quartz (SiO2) (P3121): calculated and measured properties

Debye temperature
- calculated, MACE-MPA-0 (machine-learned potential): 565.1 K
- calculated, Vashishta (force field): 455.4 K
- calculated, PBE+D3(BJ): 560.9 K
- calculated, GGA-PBEsol: 507.6 K
- calculated, SevenNet-0 (machine-learned potential): 570.3 K
- calculated, PET-OMAD-S (machine-learned potential): 545.1 K
- calculated, r²SCAN: 567.5 K
- calculated, rigid-ion Morse (force field): 550.7 K
- calculated, PET-OMat-S (machine-learned potential): 568.1 K
- calculated, non-SCC DFTB (tight binding): 505.3 K
- calculated, rev-vdW-DF2: 556.6 K
- calculated, CHGNet 0.3.0 (machine-learned potential): 541.1 K
- calculated, GGA-PBE: 562.4 K
- calculated, BKS (force field): 555.8 K
- experiment: 558 K (α-quartz, low-temperature limit)
- experiment: 567 K (from elastic constants, from Voigt-Reuss-Hill speeds of measured elastic constants)

C11
- calculated, r²SCAN: 85.69 GPa
- calculated, GGA-PBEsol: 75.26 GPa
- calculated, PET-OMAD-S (machine-learned potential): 78.71 GPa
- calculated, rev-vdW-DF2: 83.62 GPa
- calculated, BKS (force field): 89.11 GPa
- calculated, non-SCC DFTB (tight binding): 73.74 GPa
- calculated, PET-OMat-S (machine-learned potential): 88.75 GPa
- calculated, PBE+D3(BJ): 86.04 GPa
- calculated, CHGNet 0.3.0 (machine-learned potential): 89.59 GPa
- calculated, GGA-PBE: 81.21 GPa
- calculated, rigid-ion Morse (force field): 86.7 GPa
- experiment: 86.8 GPa (296 K, ultrasonic pulse-echo)

Highest zone-center phonon (calculated without LO-TO splitting)
- calculated, Tersoff (force field): 1228 cm⁻¹
- calculated, BKS (force field): 1228 cm⁻¹
- calculated, Vashishta (force field): 576 cm⁻¹
- calculated, PET-OMAD-S (machine-learned potential): 1125 cm⁻¹
- calculated, GGA-PBE: 1133 cm⁻¹
- calculated, non-SCC DFTB (tight binding): 1178 cm⁻¹
- calculated, LDA: 1106 cm⁻¹
- calculated, PET-OMat-S+D3(BJ) (machine-learned potential): 1128 cm⁻¹
- calculated, vdW-DF-cx: 1090 cm⁻¹
- calculated, GGA-PBEsol: 1140 cm⁻¹
- calculated, PET-OMat-S (machine-learned potential): 1134 cm⁻¹
- calculated, PET-MAD-S 1.6 (machine-learned potential): 1113 cm⁻¹
- experiment: 1157 cm⁻¹ (1.5 K, infrared reflectivity fit)

Bulk modulus
- calculated, CHGNet 0.3.0 (machine-learned potential): 45.03 GPa
- calculated, PET-OMat-S (machine-learned potential): 38.54 GPa
- calculated, non-SCC DFTB (tight binding): 24.56 GPa
- calculated, GGA-PBE: 31.1 GPa
- calculated, PET-OMAD-S (machine-learned potential): 33.43 GPa
- calculated, Vashishta (force field): 38.42 GPa
- calculated, PBE+D3(BJ): 44.08 GPa
- calculated, rev-vdW-DF2: 45.75 GPa
- calculated, MACE-MPA-0 (machine-learned potential): 34.89 GPa
- calculated, r²SCAN: 38 GPa
- calculated, GGA-PBEsol: 29.67 GPa
- calculated, rigid-ion Morse (force field): 38.03 GPa
- calculated, BKS (force field): 40.6 GPa
- calculated, SevenNet-0 (machine-learned potential): 34.57 GPa
- experiment: 36.5 GPa (quartz, isotropic polycrystalline average)
- experiment: 38 GPa (trigonal, polycrystal, 293 K)
- experiment: 36.6 GPa (quartz, isotropic polycrystalline average)
- experiment: 36.4 GPa (quartz)

Band gap
- calculated, GW (G0W0 from PBE): 8.83 eV
- calculated, RPBE+D3: 6.07 eV
- calculated, revPBE+D3(BJ): 6.09 eV
- calculated, PBE0: 8.34 eV
- calculated, mBJ: 8.39 eV
- calculated, GGA-PBEsol: 5.70 eV
- calculated, r²SCAN: 6.55 eV
- calculated, AM05+U: 5.83 eV
- calculated, optB88-vdW: 5.65 eV
- calculated, LDA: 5.73 eV
- calculated, SCAN: 6.30 eV
- calculated, WC: 5.77 eV
- calculated, HSE: 7.67 eV
- calculated, TPSS: 6.01 eV
- experiment: 9.0 eV (quartz, approximate)
- experiment: 8.9 eV (hexagonal, direct)
- experiment: 8.6 eV (XPS valence edge plus core-level electron energy loss onset)
- experiment: 9.3 eV (quartz, single crystal, 298 K, indirect)

Lattice thermal conductivity at 300 K
- calculated, PET-OMAD-S (machine-learned potential): 5.705 W/(m K)
- calculated, PET-MAD-S 1.6 (machine-learned potential): 6.188 W/(m K)
- calculated, GGA-PBEsol: 5.14 W/(m K)
- calculated, PET-OMat-S+D3(BJ) (machine-learned potential): 8.137 W/(m K)
- calculated, PET-OMat-S (machine-learned potential): 5.569 W/(m K)
- experiment: 7.69 W/(m K) (thermal conductivity, quartz)